Simulation summary

At the PBE level, LiNbO3-type magnesium metasilicate shows a bulk modulus of 214 GPa. As measured, MgSiO3 (ilmenite) has a bulk modulus of 212 GPa (isothermal).

According to LDA, B1 gallium(III) arsenide has a bulk modulus of 87 GPa. Experiment gives GaAs (F-43m) a bulk modulus of 74.8 GPa.

At the MACE-MPA-0 (machine-learned potential) level, cubic BaZrO3 (Pm-3m) (started as R3m) shows a bulk modulus of 150 GPa.

At the PET-OMat-S (machine-learned potential) level, tetragonal NbMoCr2N2 (P4mm) shows a bulk modulus of 291 GPa.

At the PET-OMat-S (machine-learned potential) level, TlGa2As3 (I-4m2) shows a bulk modulus of 53 GPa.

According to PET-OMat-S (machine-learned potential), hexagonal Cr2PAs (P-6m2) has a bulk modulus of 59 GPa.

At the PET-OMat-S (machine-learned potential) level, LiMgP (P4/nmm) shows a bulk modulus of 59 GPa.

At the MACE-MPA-0 (machine-learned potential) level, B1 indium(III) nitride (using the ScN cell parameters) shows a bulk modulus of 321 GPa. In experiments on unstrained InN (Fm-3m), the bulk modulus is 170 GPa.

According to PET-OMat-S (machine-learned potential), Pb2TiNbO6 (P4/mmm) has a bulk modulus of 173 GPa.

At the PET-OMAD-S (machine-learned potential) level, trigonal TaWC (P3m1) shows a bulk modulus of 274 GPa.

At the SevenNet-l3i5 (machine-learned potential) level, rhombohedral TaNb2Mo3Co7 (R3m) shows a bulk modulus of 238 GPa.

According to LDA, cubic Ba2AsTaO6 (Fm-3m) has a bulk modulus of 165 GPa.

According to PBEsol, tetragonal Mg4SnGe (P4/mmm) has a bulk modulus of 48 GPa.

At the SevenNet-l3i5 (machine-learned potential) level, tetragonal Ni2Zn2BiAs (P4mm) (remark: doubtful: it relaxed to a cell whose proportions differ from the given one's by over 8%) shows a bulk modulus of 105 GPa.

At the SevenNet-l3i5 (machine-learned potential) level, Ta6FeNi (Pm-3) shows a bulk modulus of 213 GPa.

According to revTPSS, zinc-blende CuCl (F-43m) has a bulk modulus of 56 GPa. Experiment gives CuCl (F-43m) a bulk modulus of 39.33 GPa (zincblende, single crystal, adiabatic, ultrasonic pulse).

At the MACE-MPA-0 (machine-learned potential) level, trigonal MgCoO2 (P3m1) (remark: not the ground state) shows a bulk modulus of 135 GPa.

According to PBEsol, FePd3 (P4/mmm) (remark: not the ground state) has a bulk modulus of 198 GPa. Experiment gives FePd3 (atomically ordered cubic (Cu3Au type), Pm-3m) a bulk modulus of 183 GPa (high-pressure powder neutron diffraction).

At the PBE level, GaAlNP (P3m1) shows a bulk modulus of 106 GPa.

At the PBEsol level, rhombohedral ZrSi5N8 (R-3m) shows a bulk modulus of 260 GPa.

According to PBEsol, Ta (Im-3m) has a bulk modulus of 209 GPa. In the lab, it shows a bulk modulus of 196.3 GPa (bcc, polycrystal, 298 K).

At the PBE+D3(BJ) level, trigonal CdZnSe2 (P3m1) shows a bulk modulus of 58 GPa.

At the vdW-DF-cx level, cubic magnesium silicide shows a bulk modulus of 59 GPa. When it is measured, the bulk modulus is 57 GPa.

At the PBE+D3(BJ) level, rhombohedral BiSbSe3 (R3m) shows a bulk modulus of 40 GPa.